* AlCo2Cu2Y (Cmmm, orthorhombic), double counting: fixed, bands: pbesol, kelvin: 600: PBEsol+DMFT at 600 K with a fixed double counting smaller of the magnetic-ion shares of the valence and conduction band edge states in DMFT, taken as 0 when no gap exists or a wide band sets it 0.00 %
* F3P (P212121, orthorhombic): r2SCAN+rVV10 E_f -2.51 eV per atom
* NiSbSc (F-43m, cubic), (1 1 0) surface, no spin: r²SCAN electron work function 4.58 eV
* MoSSe (P-3m1, trigonal): r2SCAN+rVV10 mean atomic volume 19.5 Å³/atom
* Mg3O2S (Pmc21, orthorhombic): r2SCAN+rVV10 magnetic moment 0.00 Bohr magnetons per atom
* LiFe2Pd3Al6 (P-3m1), double counting: fixed, bands: pbesol, kelvin: 600: PBEsol+DMFT at 600 K with a fixed double counting, paramagnetic paramagnetic DMFT band gap 0.0 eV, DMFT mass enhancement 2.14, DMFT Sommerfeld coefficient per mole of formula units 28.6 mJ/(mol K²), maximum persistent local moment μ_loc (one Cartesian component, paramagnetic DMFT) 0.78 μB, largest instantaneous local magnetic moment along one axis from DMFT 1.81 μB
* V8BC13H13Se16 (P3, trigonal): r²SCAN (remark: the magnetic order is undecided) magnetic moment 0.17 Bohr magnetons per atom
* F23H9K3O3SrV3 (P3, trigonal): HSE mean atomic volume 15.2 Å³/atom
* F4MgNa2 (I4/mmm, tetragonal): HSE calculated smallest valence-to-conduction band separation at the same k-point 8.40 eV
* FeNb5O14 (P-1): HSE (remark: the magnetic order is undecided) highest magnetic moment on any atom 3.72 μB, spontaneous magnetization 0.00 T, E(lowest non-FM order) − E(FM) -213 meV per magnetic atom
* As2CrSnSr (Pbcm, orthorhombic): r²SCAN E_f -0.50 eV per atom
* NiPPd5 (P4/mmm, tetragonal), (1 1 2) surface: r²SCAN specific surface energy 1.38 J/m^2
* As2Se3 (Pnma, orthorhombic): r2SCAN+D4 E_f -0.10 eV per atom; vs experiment: As2Se3 (P21/c): formation enthalpy = -85.9 kJ/mol (at 298 K, by fluorine combustion calorimetry)
* Fe5Mo3O12 (R-3, rhombohedral): r2SCAN+U calculated smallest valence-to-conduction band separation at the same k-point 1.50 eV
* Ca5P4V (R-3m, rhombohedral): r²SCAN mean atomic volume 29.0 Å³/atom
* MgRu2O5 (C2/m): r²SCAN highest magnetic moment on any atom 0.93 μB, spontaneous magnetization 0.00 T, abs(P(EF)) 0.00 %
* Bi2O4Sn (P4mm, tetragonal): r2SCAN+rVV10 E_f -1.26 eV per atom
* SrNiO2 (Cmcm): r2SCAN+U modulus of rigidity 60 GPa, modulus of elasticity 153 GPa
* CuO5TaTi (P21/c, monoclinic): r²SCAN bulk modulus 74 GPa
* CoCs2O3 (Cmcm, orthorhombic): r²SCAN mean atomic volume 22.3 Å³/atom
* C7Co3Ti7Zn2 (P4/mmm, tetragonal), double counting: fixed, bands: pbesol, kelvin: 600: PBEsol+DMFT at 600 K with a fixed double counting smaller of the magnetic-ion shares of the valence and conduction band edge states in DMFT, taken as 0 when no gap exists or a wide band sets it 0.00 %
* AsSc3Se6 (C2/m, monoclinic): r2SCAN+rVV10 E_f -1.44 eV per atom
* Zn3AlAs3 (C2221): r2SCAN+rVV10 E_f -0.26 eV per atom
* LaTa5N4 (P21/m): r²SCAN E_f -1.16 eV per atom
* ZrMnNi (Amm2): r²SCAN modulus of rigidity 75 GPa, modulus of elasticity 188 GPa
* S3Sb4Se3 (P21/m, monoclinic): r2SCAN+rVV10 E_f -0.30 eV per atom
* Fe2MoO6 (Cmc21, orthorhombic): r2SCAN+U, by a search for non-collinear orders M_tot (noncollinear) 0.00 μB per formula unit
* Co8Sc5Sn3 (Pm-3m, cubic): r²SCAN bulk modulus 116 GPa
* AgF5Fe (C2/c, monoclinic), (0 0 1) surface: r2SCAN+U (remark: may be polar) specific surface energy 0.53 J/m^2
* Na4Mn2Sc3RhO10 (P-3m1): r²SCAN (remark: the magnetic order is undecided) magnetic moment 0.35 Bohr magnetons per atom
* Mg2CrO4 (Fd-3m): r²SCAN magnetic moment 0.00 Bohr magnetons per atom
* C2CoTh2 (I4/mmm, tetragonal), double counting: fixed, bands: r2scan, kelvin: 600: r2SCAN+DMFT at 600 K with a fixed double counting smaller of the magnetic-ion shares of the valence and conduction band edge states in DMFT, taken as 0 when no gap exists or a wide band sets it 0.00 %